First-principles data

At the PBEsol level, Ag₄Al₃GaTe₈ (Cm) (uniaxial [001] strain of -3%) shows a V/N of 29.9 Å³ per atom.
According to CHGNet 0.3.0 (machine-learned potential), NbW₂Mo₄ (C2/m) (at p = 8 GPa) has a V/N of 15.8 Å³ per atom.
According to WC, K₄AuI₂Cl (Imma) (remark: doubtful) has a hole conductivity effective mass (directional harmonic mean) of 1.971 m₀.
At the PBEsol level, Ba3Zn2Ge2 (Immm) shows a formation energy per atom of -0.46 eV/atom.
According to r2SCAN, Mn₂AlB₂ MAB phase (Cmmm) (+1.2% (001) biaxial strain) has a V/N of 9.1 Å³ per atom. Experiment gives unstrained Mn2AlB2 (Cmmm) a volume of 9.35 Å³/atom (diffraction).
At the PBEsol level, Li₂AgCl (Cmcm) shows a V/N of 17.2 Å³ per atom.
At the r2SCAN+D3(BJ) level, C₂₂H₁₉NOSe (P1) (at p = 1 GPa) shows a V/N of 9.3 Å³ per atom. In experiments on C22H19NOSe (P1) at ambient pressure, the volume is 10.32 Å³/atom (100 K, diffraction).
According to LDA, Gd2S3-type Sc₂O₃ (Pnma) has a calculated Eg of 2.32 eV. When Sc2O3 (cubic, Ia-3) is measured, the band gap is 6.0 eV.
At the MS2 level, Fe₈Al₃ (R3̄m) (spin-restricted) shows a calculated Eg of 0.00 eV.
At the MACE-MPA-0+D3(BJ) (machine-learned potential) level, Ag₃PO₄ (P4̄3n) (+0.75% (001) biaxial strain) shows a V/N of 14.0 Å³ per atom. In the lab, unstrained Ag3PO4 (P-43n) shows a volume of 13.68 Å³/atom (diffraction).
According to PET-OMAD-S (machine-learned potential), Hf₃TaBi₂As₂ (P3m1) (lattice fixed to that of Hf₃ZrBi₂As₂) has an elastic modulus C44 of 87.33 GPa, a ν_VRH of 0.307, a polycrystalline longitudinal sound velocity of 3.682 km s⁻¹, a polycrystalline transverse sound velocity of 1.943 km s⁻¹ and an elastic Debye temperature θD of 230.7 K.
At the PBEsol level, Sc₃CoAu₂ (P4/mmm) shows a V/N of 17.5 Å³ per atom.
According to MS2, Mg2Ni3Si (R-3m) (-3% uniaxial strain along [0001], other dimensions held) has a calculated Eg of 0.00 eV.
At the r2SCAN level, Cd₃PCl₃ (Pm) shows a hole conductivity effective mass (directional harmonic mean) of 0.382 m₀, a G_VRH of 6.44 GPa, an E_Hill of 16.78 GPa, a ν_VRH of 0.302 and a polycrystalline longitudinal sound velocity of 2.467 km s⁻¹.
At the r2SCAN level, TaW₄Cr₄ (I4/mmm) (at p = 9 GPa) shows a V/N of 13.8 Å³ per atom.
At the MS-B86bl level, Cs₂CrBr₆ (Fm3̄m) (uniaxial [110] strain of +2%) shows a net magnetic moment μ of 0.25 μ_B/atom.